Computed values

Cd3SnSe2Te2 in P4mm, No. 99, uniaxial strain ε = -0.8% along [110]; rev-vdW-DF2; mean atomic volume: 27 Å3/atom
Zn5Eu2Si3 in P4mm, No. 99; PBE+U; unit-cell edge length a: 4.232 Å; c-axis length: 10.63 Å
Pd7Ti4Ge6 in Im-3m, No. 229; PET-OMat-S (machine-learned potential); mean atomic volume: 16 Å3/atom
SrCo3Ni2Sn in P63/mmc; PBE; calculated band gap on the k-point mesh, which may exceed the true gap (0 if below 0.1 eV): 0.00 eV
RhCoRu2 in Pmm2, No. 25; LDA (remark: not the ground state); magnetization M: 0.2 μB/atom
SnHf2GeO8 in Immm, No. 71, uniaxial strain ε = +1.2% along [100]; PBEsol; mean atomic volume: 12 Å3/atom
HgZnNCl in P3m1; PET-OMat-S+D3(BJ) (machine-learned potential) (remark: doubtful: the cell is unstable against strain in DFT); elastic tensor component C11: 68.20 GPa; elastic tensor component C12: 87.38 GPa; elastic tensor component C13: 11.64 GPa; elastic tensor component C33: 55.91 GPa; elastic tensor component C44: 2.22 GPa
GaMo3 in Pm-3n, No. 223, in the unit cell of V3Ga; r2SCAN; N(E) within ~0.2 eV of EF: 0.371 states/eV per atom
orthorhombic magnesium silicon nitride in Pna21, No. 33; AM05; mean atomic volume: 11 Å3/atom
brucite-type H2NiO2, under 2 GPa; r2SCAN+rVV10 (remark: without LO-TO splitting); highest-frequency Γ mode without LO–TO splitting: 3751 1/cm; vs observed: H2NiO2 (P-3m1) at ambient pressure: highest zone-centre phonon 3634 cm⁻¹ (powder, FTIR spectroscopy)
thallium in Fm-3m, No. 225; LAK; mean atomic volume: 35 Å3/atom; vs observed: Tl (P63/mmc): volume 28.57 Å³/atom (297 K, diffraction)
MoNbS4 in R3m, No. 160, +1.6% [1-100] uniaxial strain, lateral dimensions fixed; PBE+D3(BJ); N(E) within ~0.2 eV of EF: 0.423 states/eV per atom; strain energy Es: 2.473 meV/atom; applied uniaxial stress (σ > 0 for tension): 3.176 GPa